First-principles data

According to PBEsol+DMFT, the potassium manganese hydride KMn2H7 (space group Cmmm) has a computed E_gap of 0.00 eV. According to OFR2, C49 ZrSi2 has a computed E_gap of 0.00 eV. When it is measured, the band gap is 0 eV (metallic, no gap). According to optB88-vdW, Re2Sn2S3Te5 (space group P3m1) (remark: doubtful: it includes the strain energy of another functional's geometry) has a formation enthalpy of -0.01 eV per atom. According to HSE06, the uranium copper phosphide UCu2P2 (space group P-3m1) (biaxially strained by +1.5% in the (10-10) plane) has a total magnetic moment per atom of 0.40 μB/atom. According to PBEsol, alpha-MoNiO4 (space group C2/m) (biaxially strained by +0.8% in the (100) plane) has a maximum site-projected spin moment of 1.518 μB, an elastic strain energy of 1.064 meV/atom and a ⟨σ_∥⟩ (tension positive) of 1.791 GPa. When unstrained MoNiO4 (C2/m) is measured, the ordered moment is 1.62 μB (for Ni, 1.5 K, neutron powder diffraction). At the PBEsol level, the indium aluminum tungsten oxide InAlWO6 (space group P-31c) (biaxially strained by +1.2% in the (11-20) plane) shows a volume of 11.2 Å³/atom. At the rev-vdW-DF2 level, Ta2MoS4Se2 (space group P-6m2) (-3% biaxial strain in the (0001) plane) shows a reflectance (589 nm) of 37.07 %, a refractive index n (λ = 589 nm) of 3.933, an extinction coefficient k at 589 nm of 0.815, a refractive index n (λ = 193 nm) of 2.008 and an extinction coefficient k at 193 nm of 2.262. According to SG4, LiNbRuSi (space group F-43m) has a G_VRH of 97.39 GPa, an E_Hill of 250.5 GPa, a c11 of 276.1 GPa, a c12 of 154.7 GPa and a c44 of 133.7 GPa. According to rVV10, 3R-Ta2CS2 (biaxially strained by +2% in the (0001) plane) has a volume of 16.7 Å³/atom. According to revTPSS, the Cr-Ru compound CrRu3 (space group Pmm2) has an electronic density of states near the Fermi level (within about 0.2 eV) of 0.995 states/eV per atom and an average Fermi velocity of 3.838 10⁵ m/s. According to r²SCAN, the rubidium vanadium bromide RbVBr6 (space group F-43m) (uniaxially strained by +4.5% along [001]) has a volume of 35.4 Å³/atom. According to HSE06, SiGe (space group P3m1) has a bulk modulus of 85 GPa. At the r²SCAN level, the magnesium beryllium nickel selenide Mg5BeNiSe8 (space group Immm) shows a formation enthalpy of -1.01 eV per atom. According to PBEsol, the nickel antimonide Ni7Sb (space group Fm-3m) has a volume of 11.4 Å³/atom. According to B3LYP, anti-K2NiF4-type Ca4As2O has a computed minimum direct energy gap of 2.712 eV. According to GFN1-xTB (tight binding), the tungsten molybdenum sulfide W3MoS8 (space group Imm2) (remark: doubtful: it relaxed to a cell whose proportions differ from the given one's by over 8%) has a computed E_gap of 1.42 eV. When Mo0.25W0.75S2 (alloy, P63/mmc) is measured, the band gap is 2.27 eV (1 layer, 300 K, scanning tunnelling spectroscopy).